In$_{3}$Al$_{3}$P$_{3}$Sb$_{2}$As [Pmm2] / PBE / density of states within about 0.4 eV of the Fermi energy: 0.042 states/eV per atom
CdHgTe$_{2}$ [P3m1], -0.5% uniaxial strain along [11-20] / PBE (remark: without LO-TO splitting) / highest phonon wavenumber at q = 0 (without LO–TO splitting): 133 1/cm
monoclinic Cd4TiCaSb4 [P2/m, No. 10], uniaxial strain ∥ [010]: -1.2% / PBE / density of states within about 0.2 eV of the Fermi energy: 0.371 states/eV per atom / spin polarization around the Fermi energy: 79.38 % / largest on-site spin moment: 1.852 μ_B
K$_{2}$SbNbO$_{6}$ [P4/mmm] / MACE-MPA-0 (machine-learned potential) / frequency of the lowest Γ-point optical mode (negative values denote imaginary frequencies): -146.4 1/cm
TaMoC2 [R-3m], at 9 GPa / SCAN / density of states within about 0.2 eV of the Fermi energy: 0.413 states/eV per atom / average electron speed at the Fermi level: 6.125 10⁵ m/s
HfZr$_{3}$O$_{8}$ [P$\bar{4}$m2], +6.75% shear strain between [001] and [110] / PBEsol / strain energy: 5.187 meV atom⁻¹ / σ$_{shear}$: 2.279 GPa
body-centered cubic Ni / PBEsol (remark: doubtful: the cell is unstable against strain in DFT) / single-crystal elastic constant C11: 169.1 GPa / single-crystal elastic constant C12: 244.2 GPa / single-crystal elastic constant C44: 172.8 GPa
Ta$_{3}$Ge$_{4}$Si$_{2}$ [C2] / PET-OMat-S (machine-learned potential) / volume: 15.9 Å³/atom
HfSnS4 [P4/mmm], at 1 GPa / PBE / density of states within about 0.2 eV of the Fermi energy: 0.520 states/eV per atom
rhombohedral KNbO$_{3}$ [R3m] / MACE-MPA-0 (machine-learned potential) / volume: 13.7 Å³/atom; vs experimental value: KNbO3 (P4mm): volume 12.98 Å³/atom (diffraction)
ScZnAlO4 [R3m] / PW91 (remark: doubtful) / hole conductivity effective mass (directional harmonic mean): 1.918 mₑ
ZnO, +3% biaxial strain in the (0001) plane, other dimensions held / WC / frequency of the lowest Γ-point optical mode (negative values denote imaginary frequencies): 123.1 1/cm